Calculated properties

Within HSE06@PBE, H2PbAlO2F3 in P-1 (+2.4% biaxial strain in the (001) plane, other dimensions held) is found to have a calculated smallest valence-to-conduction band gap at the same k-point of 6.051 eV.

orthorhombic GeHfTe₄ in Cmc2₁ (+1.5% biaxial strain in (010), no Poisson relaxation) was studied in HSE06@PBE, where its calculated VBM–CBM gap equals 0.61 eV. Measurements on unstrained GeHfTe4 (Cmc21) find an optical gap of 0.6 eV (assuming an indirect gap, at room temperature, from a Tauc plot of absorption).

Within PET-OMAD-S (machine-learned potential), an ultrathin sheet of BiBr₆Sb (remark: without LO-TO splitting) is found to have a highest phonon wavenumber at q = 0 (without LO–TO splitting) of 194 1/cm.

Within DFT (PBE), rhombohedral HfO₃Zn in R3c is found to have an effective mass of electrons of 0.40 m0.

trigonal Al₄SSeTe₂ in P3m1 (in the Ga₄Te₂SeS lattice) was studied in PBE+D3(BJ), where its effective mass of electrons equals 0.42 m0.

Within MACE-MPA-0 (machine-learned potential), rhombohedral Cd₄CoSe₅ in R3m (at a pressure of 2 GPa) is found to have a cell volume per atom of 26.9 A^3/atom.

Within DFT (PBEsol), Cd4TeSe3 in P-43m (on the lattice of Hg4TeSe3) is found to have a Voigt–Reuss–Hill shear modulus of 15.52 GPa, a VRH Young's modulus of 41.66 GPa, a C11 of 56.68 GPa, a C12 of 37.74 GPa and a C44 of 21.60 GPa.

Within DFT (LDA), monoclinic CdO₅Se₂ in C2/c (remark: doubtful: it includes the strain energy of another functional's geometry) is found to have an E_f of -1.13 eV atom⁻¹. When CdO5Se2 (phase not stated) is measured, the formation enthalpy is -828 kJ/mol (298.15 K).